Calculated properties

| Crystal | Space group | System | Method | Remark | Result | experiment |
|---|---|---|---|---|---|---|
| MnCo2AuN | P4/mmm | - | DFT-LDA | - | density of states within about 0.2 eV of the Fermi level 1.055 states/eV per atom; spin polarisation near the Fermi level -24.71 %; largest spin moment on one atom 2.257 μB | - |
| RuSe2 | P42/mnm | - | r²SCAN | - | volume 20 Å³ per atom | RuSe2 (Pa-3): volume = 17.41 Å³/atom (diffraction) |
| LiZrBi | P4/nmm | - | MACE-MPA-0 (machine-learned potential) | - | shear modulus (Hill average) 15.72 GPa; Young's modulus (Hill average) 40.20 GPa; elastic constant C11 58.99 GPa; elastic constant C12 30.18 GPa; elastic constant C13 13.50 GPa; elastic constant C33 46.67 GPa | - |
| Zr5In | Cmmm | - | r²SCAN | without LO-TO splitting | top optical phonon 186 cm⁻¹ | - |
| NaZnP | P-6m2 | - | GGA-PBEsol | - | lowest optical phonon at the zone centre (negative if imaginary) 115.8 cm⁻¹ | - |
| Ba4O3 | P-43m | - | HSE | - | lowest optical phonon at the zone centre (negative if imaginary) 78.81 cm⁻¹ | - |
| LaLuAg2Cu2Zn6 | Imm2 | (010)-plane biaxial strain: -0.8% | SevenNet-l3i5 (machine-learned potential) | - | volume 18 Å³ per atom | - |
| IrNi2ZnB | P4/mmm | - | GGA-PBEsol | - | bulk modulus 215 GPa | - |